Computed values

CoCuSi₄ [#166], substitutional germanium impurity at the silicon site (10-fold site), in-plane biaxial strain of +4.5%, (0001) orientation (pseudocubic {111}), 1-in-16 substitution / PBE / substitution energy E_sub: 0.36 eV
MoPtNi [Imm2] / PET-OMat-S (machine-learned potential) / shear modulus (VRH average): 103.4 GPa / aggregate Young's modulus Y (VRH): 271.9 GPa
ordered Mg₀.₂₅Zn₀.₇₅S [#215] / PBE / average volume per atom: 20.9 Å³/atom
ordered W₀.₅Mo₀.₅Te₂ [#187], neutral molybdenum-site vacancy, (0001) biaxial strain ε = -1.5%, 24-atom cell, relative to the pure elements / rev-vdW-DF2 / energy of formation: 2.99 eV
monoclinic HfO2 [P21/c], (010) surface, 5.2 Å film / CHGNet 0.3.0 (machine-learned potential) / surface formation energy: 1.85 J/m2
InN₃Sc₂ [#71], substitutional carbon impurity at the nitrogen site (site 1 of 2), substitution level 1/15 / r²SCAN / substitution energy E_sub: 3.91 eV
ordered BaTe₀.₂₅Se₀.₇₅ [#221] / PBEsol / K0: 37 GPa
digallium pentatelluride [#87], neutral interstitial hydrogen, 28-atom supercell, Te-rich conditions / SevenNet-0 (machine-learned potential) / energy of formation: 0.63 eV
tantalum tetratelluride (110) surface [#124], 18.4 Å slab / HSEsol (remark: doubtful) / electron work function: 3.86 eV
Ba₂O₆SnZr [#225], substitutional antimony impurity at the tin site, substitution level 1/4 / PBE (remark: doubtful) / net spin magnetization integrated over the cell: 0.406 μB / highest spin moment of any atom: 0.112 μB
GaSTeTl [#160] / PBEsol+D3(BJ)-ATM (remark: doubtful) / mean Fermi velocity ⟨vF⟩: 4.583 10⁵ m/s
B₂NP (112̄0) surface [#156], 7.2 Å slab / LDA (remark: doubtful: it includes the strain energy of another functional's geometry) / surface formation energy: 0.42 J/m2
wurtzite CdTe [P63mc], (10-10) surface, 12.1 Å film / HSE06@PBE / computed smallest direct gap: 1.815 eV [experiment: CdTe (wurtzite, P63mc): band gap 1.53 eV (nanostructure, micro-photoluminescence)]
InO₃Sc (112̄0) surface [#161], 10.8 Å slab / r²SCAN / conduction band minimum below the vacuum level: 4.21 eV
Al₂As₃Ga [#9] / PET-OMat-S+D3(BJ) (machine-learned potential) / K0: 71 GPa
Hf3ZrN4 [Pm-3m] / PET-OMat-S (machine-learned potential) / polycrystalline transverse sound velocity: 3.333 km s⁻¹ / ΘD (elastic): 485.8 K